Computed values

Task: estimate the HISS result for SrMg₂H₆ (No. 162) (ε_biax = -1.5% in the (11-20) plane).
Answer: calculated minimum direct band gap 4.505 eV, energy relative to the unstrained structure 1.312 meV per atom and half-trace of the in-plane stress tensor (compression negative) -1.104 GPa

Task: estimate the r2SCAN+D3(BJ) result for monoclinic Cu₂SiS₃ (ε_biax = +1.5% in the (001) plane).
Answer: calculated minimum direct band gap 1.583 eV
Experiment gives unstrained Cu2SiS3 (Cc) a band gap of 2.56 eV (powder).

Task: estimate the HSE06 result for Mg2CaI6 (C2/m).
Answer: calculated minimum direct band gap 4.508 eV

Q: What does HISS give for hexagonal GeSb4Te7 (P-3m1) (+2.4% uniaxial strain along [1-100])?
A: The calculated minimum direct band gap is 0.465 eV.

Task: estimate the evGW0@r2SCAN result for β-cristobalite SiO₂ (No. 122) (applied [110]–[001] shear of +4.5%).
Answer: calculated minimum direct band gap 9.394 eV
In the lab, unstrained SiO2 (P42/mnm) shows an optical gap of 8.75 eV (single crystal, 290 K, optical absorption threshold).

Task: estimate the optB88-vdW result for Mg4HgS2Se3 (R3m).
Answer: calculated minimum direct band gap 0.791 eV

Task: estimate the HSE06 result for ordered Cd₀.₂Hg₀.₈S (No. 82).
Answer: calculated minimum direct band gap 0.756 eV

Task: estimate the r2SCAN result for Tl₂PtBr₅F (No. 107).
Answer: calculated minimum direct band gap 1.597 eV